{"formula": "ZrSiC₂", "sg": "P3m1, No. 156", "case": "+2.4% strain along the [112̄0] axis, no transverse cell relaxation", "xc": "rSCAN", "remark": "doubtful", "electron effective mass [m_0]": 0.29}
{"formula": "WNb2", "sg": "P-3m1", "xc": "BLYP", "density of states within about 0.2 eV of the Fermi energy [states/eV per atom]": 0.981, "average band velocity magnitude at E_F [10⁵ m/s]": 4.689}
{"formula": "TiAl3-type TaGa₃", "xc": "r2SCAN", "remark": "doubtful", "average band velocity magnitude at E_F [10⁵ m/s]": 3.869, "Drude ħω_p (rms average over x, y and z) [eV]": 2.437, "Drude plasma energy ħω_p along the c axis [eV]": 2.414, "ρ × λ parallel to the c axis [10⁻¹⁶ Ω m²]": 38.09}
{"formula": "zinc-blende AlP", "sg": "F-43m", "case": "at 0.5 GPa", "xc": "LDA", "cell volume per atom [Å^3/atom]": 19.9}
{"formula": "Ti₂RuMo", "sg": "P4/mmm, No. 123", "xc": "r2SCAN", "cell volume per atom [Å^3/atom]": 15.0}
{"formula": "SrAg₂Ge₂", "sg": "I4/mmm, No. 139", "xc": "LDA", "density of states within about 0.2 eV of the Fermi energy [states/eV per atom]": 0.296}
{"formula": "B2 PdCu", "case": "under biaxial strain of +3% in the (110) plane, other dimensions fixed", "xc": "PBE", "remark": "doubtful", "density of states within about 0.2 eV of the Fermi energy [states/eV per atom]": 0.684, "half-trace of the in-plane stress tensor (compression negative) [GPa]": 8.974}
{"formula": "Ti₂In", "sg": "I4/mmm, No. 139", "xc": "PBEsol", "cell volume per atom [Å^3/atom]": 18.1}
{"formula": "wurtzite ZnS", "sg": "P63mc", "xc": "PBEsol+D3", "electron effective mass [m_0]": 0.18, "experiment": "electron mass = 0.28 m_e (experimental value quoted from Madelung's 1992 compilation)"}
{"formula": "scheelite-type silver perrhenate", "xc": "PBEsol", "cell volume per atom [Å^3/atom]": 13.5, "experiment": "volume = 14.18 Å³/atom (297 K, diffraction)"}
{"formula": "Zr₂TiC₃", "sg": "P3̄m1, No. 164", "xc": "SevenNet-0 (machine-learned potential)", "cell volume per atom [Å^3/atom]": 12.2}
{"formula": "wurtzite silver bromide", "xc": "PBEsol", "computed lowest direct band-gap energy E_dir [eV]": 0.909, "experiment": "AgBr (phase not stated): smallest direct gap = 4.44 eV (4.2 K, exciton peak plus binding energy, optical absorption)"}
{"formula": "BPSe₄", "sg": "I4̄, No. 82", "xc": "PBEsol", "cell volume per atom [Å^3/atom]": 22.3}
{"formula": "potassium telluride", "sg": "Fm3̄m, No. 225", "xc": "PBEsol", "remark": "doubtful", "harmonic mean of the directional hole effective masses [m_0]": 2.435}
{"formula": "HfSnS4", "sg": "I-4", "xc": "PBE", "remark": "doubtful: it relaxed to a cell whose proportions differ from the given one's by over 8%", "formation energy from the elements [eV atom⁻¹]": -0.78}
{"formula": "TiTaC2", "sg": "I41/amd", "xc": "r2SCAN", "cell volume per atom [Å^3/atom]": 10.6}
{"formula": "TiTaW2", "sg": "P4mm", "xc": "PBEsol", "K_0 [GPa]": 220}
{"formula": "ZB indium phosphide", "case": "(001)-plane biaxial strain: -1.5%", "xc": "PBEsol", "harmonic mean of the directional hole effective masses [m_0]": 0.115, "strain-induced change in total energy [meV/atom]": 3.289, "half-trace of the in-plane stress tensor (compression negative) [GPa]": -1.392, "experiment": "unstrained InP (F-43m): hole mass = 0.4 m_e (averaged)"}
{"formula": "wurtzite BP", "sg": "P63mc", "case": "+2% uniaxial strain along [0001]", "xc": "PET-OMat-S (machine-learned potential)", "cell volume per atom [Å^3/atom]": 12.0, "experiment": "unstrained BP (F-43m): volume = 11.77 Å³/atom (diffraction)"}
{"formula": "WP", "sg": "P-6m2", "xc": "revTPSS", "cell volume per atom [Å^3/atom]": 14.3, "experiment": "WP (Pnma): volume = 14.39 Å³/atom (diffraction)"}
{"formula": "A-type lanthanum oxide", "case": "at 5 GPa", "xc": "PBEsol", "min. optical phonon freq. at Γ (imag. as negative) [cm^-1]": 111.0, "directionally averaged lattice thermal conductivity κ_L at room temperature [W/(m·K)]": 7.505, "κ_lat ⊥ c at room temperature [W/(m·K)]": 7.229, "lattice thermal conductivity in the c direction at room temperature [W/(m·K)]": 8.056, "directionally averaged lattice thermal conductivity at room temperature without isotope scattering [W/(m·K)]": 7.507}
{"formula": "Ti₃AlGe", "sg": "Pm3̄m, No. 221", "xc": "PBEsol", "Drude ħω_p (rms average over x, y and z) [eV]": 2.345, "bulk resistivity × MFP, directional mean [10⁻¹⁶ Ω m²]": 18.21, "Hill-averaged Poisson ratio": 0.307}
{"formula": "NaCl-type tin antimonide", "xc": "PBEsol", "K_0 [GPa]": 60}
{"formula": "Sc₂InN₃", "sg": "I4/mmm, No. 139", "xc": "PBEsol on HSE06 bands+SOC", "μ_n (directional avg., T = 300 K) [cm²/(V s)]": 311.3, "in-plane (basal) electron mobility at room temperature [cm²/(V s)]": 466.8, "300 K electron mobility along the crystallographic c-axis [cm²/(V s)]": 0.308, "c-axis hole mobility at room temperature [cm²/(V s)]": 2.428}
{"formula": "alpha-tantalum hemicarbide", "xc": "MACE-MPA-0 (machine-learned potential)", "cell volume per atom [Å^3/atom]": 13.8, "experiment": "volume = 13.77 Å³/atom (293 K, diffraction)"}
{"formula": "cobalt ditelluride", "sg": "Pnnm, No. 58", "xc": "PET-OMat-S (machine-learned potential)", "cell volume per atom [Å^3/atom]": 22.0, "experiment": "volume = 21.60 Å³/atom (diffraction)"}
{"formula": "TiAgIrAl", "sg": "F4̄3m, No. 216", "xc": "PET-OMAD-S (machine-learned potential)", "formation energy from the elements [eV atom⁻¹]": -0.52}
{"formula": "SrIr2", "sg": "Fd-3m", "case": "-1.5% biaxial strain in the (001) plane", "xc": "rVV10", "density of states within about 0.2 eV of the Fermi energy [states/eV per atom]": 0.987}
{"formula": "cuprite cuprous oxide", "xc": "rigid-ion Morse (force field)", "cell volume per atom [Å^3/atom]": 13.0, "experiment": "volume = 12.97 Å³/atom (diffraction)"}
{"formula": "TaNb", "sg": "Pm-3m", "xc": "PET-OMAD-S (machine-learned potential)", "Voigt–Reuss–Hill shear modulus [GPa]": 20.14, "isotropic Young's modulus in the Voigt–Reuss–Hill (VRH) scheme [GPa]": 57.98, "highest Gamma-point phonon wavenumber of the calculated cell [cm^-1]": 196.1, "ΔE_mix vs. Im3̄m Nb and Im3̄m Ta [meV/atom]": 2.624, "Hill-averaged Poisson ratio": 0.440, "speed of sound (longitudinal, polycrystalline) [km/s]": 3.800}
{"formula": "hexagonal cadmium sulfide", "case": "at 3 GPa", "xc": "PET-OMAD-S (machine-learned potential)", "Voigt–Reuss–Hill shear modulus [GPa]": 13.97, "isotropic Young's modulus in the Voigt–Reuss–Hill (VRH) scheme [GPa]": 39.40, "elastic constant C11 [GPa]": 92.51, "elastic constant C12 [GPa]": 67.71, "elastic constant C13 [GPa]": 58.70, "elastic constant C33 [GPa]": 106.4, "experiment": "CdS (P63mc) at ambient pressure: Young's modulus = 42 GPa, C11 = 85.8 GPa, C13 = 51 GPa; CdS (greenockite, P63mc) at ambient pressure: C12 = 55.4 GPa (single crystal); CdS (hexagonal, P63mc) at ambient pressure: shear modulus = 15 GPa (293 K, polycrystal average from single-crystal data), C33 = 93.8 GPa (single crystal, constant electric field)"}
{"formula": "β-H₂CdO₂", "case": "(0001)-plane biaxial strain: -0.8%", "xc": "r2SCAN0", "computed lowest direct band-gap energy E_dir [eV]": 4.798}